Formula; Symmetry; Case; Theory; Result; experiment
Cd6S2SeTe3; P3m1; uniaxially strained by +1% along [0001]; SOGGA11-X; calculated VBM–CBM gap 2.5 eV; -
vacancy-ordered double perovskite PtCs2Cl6; -; uniaxially strained by -0.8% along [110]; WC; cell volume per atom 29 Å^3/atom; unstrained PtCs2Cl6 (Fm-3m): volume = 29.41 Å³/atom (diffraction)